DFT results

[HSE] KNaCu2Br4 in I222: theoretical smallest direct gap = 4.225 eV, hole mass (harmonic mean over directions) = 1.147 m_e
[HSE] BAs in R-3m, at the lattice parameters of BP: theoretical smallest direct gap = 3.272 eV; vs experiment: unstrained BAs (F-43m): smallest direct gap = 4.12 eV (298 K, ellipsometry)
[DD-r2SCANH] Cd3In3P3Se2S in Cm, pressurized to 1.5 GPa: theoretical smallest direct gap = 1.802 eV
[HSE] AlIn3P2AsSb in P1, +1% [010] uniaxial strain: theoretical smallest direct gap = 1.161 eV, energy relative to the unstrained cell = 0.520 meV/atom, uniaxial stress, positive in tension = 0.625 GPa
[vdW-DF3-opt1] CsNaZnO2 in C2/c: theoretical smallest direct gap = 2.275 eV
[r²SCAN] RbBaSb in P63/mmc: theoretical smallest direct gap = 0.260 eV
[HSE06+D3(BJ)] HgHI in P1: theoretical smallest direct gap = 2.737 eV
[HSE] ZrMnCoGe in F-43m, -3% biaxial strain in the (001) plane: theoretical smallest direct gap = 1.393 eV, energy relative to the unstrained cell = 32.26 meV/atom, mean in-plane stress, positive in tension = -13.30 GPa
[r2SCAN+D4] LaSbO4 in C2/c: theoretical smallest direct gap = 3.145 eV
[HSE] Al4PAs3 in Pmm2, at the lattice parameters of Ga4PAs3: theoretical smallest direct gap = 2.103 eV
[HSE] wurtzite CdTe, +1% strain along the [0001] axis, no transverse cell relaxation: theoretical smallest direct gap = 1.484 eV, energy relative to the unstrained cell = 0.753 meV/atom, uniaxial stress, positive in tension = 0.677 GPa; vs experiment: CdTe (P63mc): band gap = 1.47 eV (film, UV-Vis absorption)
[r2SCAN0] Rb4AuBr3 in Cmmm: theoretical smallest direct gap = 4.891 eV
[GW (G0W0 from r2SCAN)] LiGaS2 in I-42d, at the lattice parameters of LiInS2: theoretical smallest direct gap = 4.245 eV; vs experiment: unstrained LiGaS2 (orthorhombic Pna21): band gap = 4.15 eV (single crystal, optical absorption)
[GGA-PBEsol] ZrSiC2 in P3m1, pressurized to 2.5 GPa: theoretical smallest direct gap = 0.803 eV
[HSE] YGa4AlN6 in P3m1: theoretical smallest direct gap = 3.044 eV
[GGA-PBEsol] Ga2Al2PSb3 in Pmm2 (remark: doubtful: the gap is so narrow that the bands may be crossed or inverted): theoretical smallest direct gap = 0.210 eV